{"formula": "tetragonal Cu3In", "sg": "I4/mmm", "xc": "r2SCAN meta-GGA", "min. optical phonon freq. at Γ (imag. as negative) [cm-1]": 104.9, "phonon-limited in-plane resistivity ρab at room temperature [uOhm cm]": 4.213, "phonon resistivity ρph parallel to c at room temperature [uOhm cm]": 4.823, "EPC constant λ": 0.305, "electronic MFP λe (T = 300 K) [nm]": 18.24}
{"formula": "Pt", "sg": "Cmcm", "xc": "DFT (PBEsol)", "min. optical phonon freq. at Γ (imag. as negative) [cm-1]": -46.85}
{"formula": "orthorhombic AlGaPSb", "sg": "Pmc2_1", "case": "at the lattice parameters of GaAlAsSb", "xc": "DFT (PBEsol)", "min. optical phonon freq. at Γ (imag. as negative) [cm-1]": 55.19}
{"formula": "tetragonal BaFeP2Rh", "sg": "I-4m2", "xc": "r2SCAN meta-GGA", "min. optical phonon freq. at Γ (imag. as negative) [cm-1]": 86.10}
{"formula": "CdAs2", "sg": "I4122", "xc": "DFT (PBEsol)", "min. optical phonon freq. at Γ (imag. as negative) [cm-1]": 47.62, "average lattice thermal conductivity at room temperature [W/(m·K)]": 2.981, "lattice contribution to the thermal conductivity normal to the c axis at room temperature [W/(m·K)]": 2.214, "lattice contribution to the c-axis thermal conductivity at room temperature [W/(m·K)]": 4.515, "average lattice thermal conductivity of the isotopically pure crystal at room temperature [W/(m·K)]": 2.998}
{"formula": "monoclinic HfS3", "sg": "P2_1/m", "case": "+4.5% uniaxial deformation along [010]", "xc": "DFT-LDA", "min. optical phonon freq. at Γ (imag. as negative) [cm-1]": 71.32}
{"formula": "tetragonal AsBe2PSr", "sg": "I4mm", "xc": "DFT (PBEsol)", "min. optical phonon freq. at Γ (imag. as negative) [cm-1]": 94.50}
{"formula": "orthorhombic Ga2InSb3", "sg": "C222_1", "xc": "DFT (PBEsol)", "min. optical phonon freq. at Γ (imag. as negative) [cm-1]": 39.90, "average lattice thermal conductivity at room temperature [W/(m·K)]": 11.24, "average lattice thermal conductivity of the isotopically pure crystal at room temperature [W/(m·K)]": 11.31}
{"formula": "PdNi2InSb", "sg": "P3m1", "xc": "HSE06 hybrid DFT", "min. optical phonon freq. at Γ (imag. as negative) [cm-1]": 89.64}
{"formula": "BeMg3Se4", "sg": "I-42m", "xc": "MACE-MPA-0 (machine-learned potential)", "min. optical phonon freq. at Γ (imag. as negative) [cm-1]": 87.08}
{"formula": "rhombohedral CuPtSrZn", "sg": "R3m", "case": "+2.4% uniaxial deformation along [1-100]", "xc": "PET-OMat-S (machine-learned potential)", "min. optical phonon freq. at Γ (imag. as negative) [cm-1]": 63.14}
{"formula": "TiPtGe", "sg": "P-6m2", "experiment": "TiPtGe (Pnma): resistivity = 1085 μΩ cm (polycrystal, 300 K, four-probe)", "xc": "DFT (PBEsol)", "min. optical phonon freq. at Γ (imag. as negative) [cm-1]": 92.92, "phonon-limited in-plane resistivity ρab at room temperature [uOhm cm]": 44.04, "phonon resistivity ρph parallel to c at room temperature [uOhm cm]": 25.78, "EPC constant λ": 0.233, "electronic MFP λe (T = 300 K) [nm]": 7.298}
{"formula": "tetragonal Cu4In2MgTi", "sg": "P4/mmm", "xc": "DFT (PBEsol)", "min. optical phonon freq. at Γ (imag. as negative) [cm-1]": 41.21, "phonon-limited in-plane resistivity ρab at room temperature [uOhm cm]": 22.11, "phonon resistivity ρph parallel to c at room temperature [uOhm cm]": 14.75, "EPC constant λ": 0.275, "electronic MFP λe (T = 300 K) [nm]": 8.962}
{"formula": "triclinic Br3ClCsCu2Tl", "sg": "P1", "case": "biaxial ε∥ = -1.2%, (001) plane", "xc": "DFT (PBEsol)", "min. optical phonon freq. at Γ (imag. as negative) [cm-1]": 18.02, "⟨ε∞⟩": 3.867, "directionally averaged long-wavelength refractive index": 1.966}
{"formula": "tetragonal AgCuHgS4Sn", "sg": "I-4", "xc": "DFT (PBEsol)", "min. optical phonon freq. at Γ (imag. as negative) [cm-1]": 33.85, "average lattice thermal conductivity at room temperature [W/(m·K)]": 1.431, "lattice contribution to the thermal conductivity normal to the c axis at room temperature [W/(m·K)]": 1.557, "average lattice thermal conductivity of the isotopically pure crystal at room temperature [W/(m·K)]": 1.436}
{"formula": "monoclinic GeMoSi3Ti", "sg": "C2", "xc": "PET-OMat-S (machine-learned potential)", "min. optical phonon freq. at Γ (imag. as negative) [cm-1]": 151.2}